First-principles data

crystal & space group & system & functional & remark & result & experimental value \\
\hline
GaInAg$_2$Se$_4$ & I$\bar{4}$ & +1.2% biaxial strain parallel to (110) & GGA-PBEsol & - & cell length c 11.66 angstrom; theoretical density 5.687 g cm⁻³; mean NN distance 2.508 angstrom; shortest Ga–neighbor distance in the first coordination shell 2.444 angstrom; distance from Ga to its farthest first-shell neighbor 2.451 angstrom; out-of-plane strain ε$_⊥$ for the (110) orientation -1.198 % & - \\
MnKRbF$_4$ & I4mm & -1.5% biaxial strain parallel to (100) & GGA-PBE & - & cell length c 13.51 angstrom; theoretical density 3.431 g cm⁻³; mean NN distance 2.280 angstrom; shortest F–neighbor distance in the first coordination shell 2.100 angstrom; distance from F to its farthest first-shell neighbor 2.168 angstrom; out-of-plane strain ε$_⊥$ for the (100) orientation 1.099 % & - \\
Fe2CoNi & P4/mmm & -0.5% biaxial strain in the (100) plane & GGA-PBEsol & - & cell length c 5.280 angstrom; theoretical density 8.683 g cm⁻³; mean NN distance 2.427 angstrom; shortest Co–neighbor distance in the first coordination shell 2.426 angstrom; distance from Co to its farthest first-shell neighbor 2.904 angstrom; out-of-plane strain ε$_⊥$ for the (100) orientation 0.992 % & - \\
Al$_2$Ti$_5$C$_3$ & R$\bar{3}$m & -1% biaxial strain parallel to (10$\bar{1}$0) & GGA-PBEsol & - & cell length c 47.73 angstrom; theoretical density 4.304 g cm⁻³; mean NN distance 2.228 angstrom; shortest C–neighbor distance in the first coordination shell 2.048 angstrom; distance from C to its farthest first-shell neighbor 2.177 angstrom; out-of-plane strain ε$_⊥$ for the (10$\bar{1}$0) orientation 0.440 % & unstrained Al2Ti5C3 (R-3m): a = 3.064, c = 48.23 Å (powder, X-ray diffraction) \\
Mg2InAl3O8 & R-3m & -1.5% biaxial strain in the (10-10) plane & GGA-PBEsol & - & cell length c 14.62 angstrom; theoretical density 4.353 g cm⁻³; mean NN distance 1.936 angstrom; shortest O–neighbor distance in the first coordination shell 1.902 angstrom; distance from O to its farthest first-shell neighbor 2.120 angstrom; out-of-plane strain ε$_⊥$ for the (10$\bar{1}$0) orientation 1.170 % & - \\
MoW$_3$O$_{12}$ & P4 & - & GGA-PBE & doubtful & cell length c 8.122 angstrom; shortest W–neighbor distance in the first coordination shell 1.736 angstrom & - \\
rhodochrosite (MnCO3) & R-3c & +2% biaxial strain in the (10-10) plane & r2SCAN meta-GGA & - & cell length c 15.82 angstrom; theoretical density 3.652 g cm⁻³; mean NN distance 1.471 angstrom; shortest O–neighbor distance in the first coordination shell 1.293 angstrom; distance from O to its farthest first-shell neighbor 1.294 angstrom; out-of-plane strain ε$_⊥$ for the (10$\bar{1}$0) orientation -1.583 % & unstrained MnCO3 (calcite type (rhodochrosite), R-3c): a = 4.777, c = 15.664 Å (299 K, X-ray diffraction); unstrained MnCO3 (rhombohedral, R-3c): density 3.7 g/cm³ (single crystal) \\
GaInNi$_4$Mn$_2$ & R$\bar{3}$m & -2.4% uniaxial strain parallel to [1$\bar{1}$00] & GGA-PBEsol & - & cell length c 20.43 angstrom; theoretical density 8.870 g cm⁻³; mean NN distance 2.451 angstrom; shortest Mn–neighbor distance in the first coordination shell 2.452 angstrom; distance from Mn to its farthest first-shell neighbor 2.977 angstrom; ⟨ε$_⊥$⟩ 1.010 % & - \\
ferroelectric lithium niobate & R3c & -1% biaxial strain parallel to (10$\bar{1}$0) & GGA-PBEsol & - & cell length c 13.68 angstrom; theoretical density 4.736 g cm⁻³; mean NN distance 1.909 angstrom; shortest Li–neighbor distance in the first coordination shell 2.021 angstrom; distance from Li to its farthest first-shell neighbor 2.246 angstrom; out-of-plane strain ε$_⊥$ for the (10$\bar{1}$0) orientation 0.686 % & unstrained LiNbO3 (R3c): a = 5.15, c = 13.864 Å (single crystal, congruent composition, Li/Nb = 0.944), density 4.64 g/cm³ (298 K) \\
Pb$_4$SnSSe$_4$ & I4mm & +0.5% uniaxial strain parallel to [100] & rev-vdW-DF2 & - & cell length c 30.50 angstrom; theoretical density 7.563 g cm⁻³; mean NN distance 3.018 angstrom; shortest Pb–neighbor distance in the first coordination shell 2.966 angstrom; distance from Pb to its farthest first-shell neighbor 3.157 angstrom; ⟨ε$_⊥$⟩ -0.179 % & - \\
Pt$_2$Ti$_2$SiGe & P$\bar{4}$m2 & -2.4% uniaxial strain parallel to [100] & GGA-PBEsol & - & cell length c 5.970 angstrom; theoretical density 9.662 g cm⁻³; mean NN distance 2.522 angstrom; shortest Pt–neighbor distance in the first coordination shell 2.504 angstrom; distance from Pt to its farthest first-shell neighbor 2.574 angstrom; ⟨ε$_⊥$⟩ 0.810 % & - \\
WTaSe$_4$ & P$\bar{6}$m2 & +2% uniaxial strain parallel to [11$\bar{2}$0] & PBE+D3(BJ) & - & cell length c 12.67 angstrom; theoretical density 9.035 g cm⁻³; mean NN distance 2.559 angstrom; shortest Se–neighbor distance in the first coordination shell 2.543 angstrom; distance from Se to its farthest first-shell neighbor 2.591 angstrom; ⟨ε$_⊥$⟩ -0.373 % & unstrained W0.50Ta0.50Se2 (alloy, CdCl2 type, R-3m): density 8.999 g/cm³ (powder, X-ray density) \\